First-principles data

bond-order (force field) gives hexagonal cadmium selenide (-2% uniaxial deformation along [0001]) a strain energy of 2.226 meV atom⁻¹ and a uniaxial stress (tension positive) of -1.357 GPa.
As measured, HfO2 (P21/c) has a smallest direct gap of 5.61 eV (monoclinic, powder, 300 K, diffuse reflectance). PBEsol predicts that monoclinic HfO2 [P21/c] has a calculated Eg (direct) of 4.114 eV.
PBEsol gives cubic TiHfMgSrO6 [F-43m, no. 216] (at the lattice parameters of BaMgHfTiO6) an average nearest-neighbor distance ⟨dNN⟩ of 2.137 Å and an average distance from the Sr site to its 12 nearest neighbors of 2.834 Å.
SCAN predicts that orthorhombic Al2Ga2InSb5 [Imm2, no. 44] (under 4 GPa) has a calculated Eg (direct) of 0.662 eV.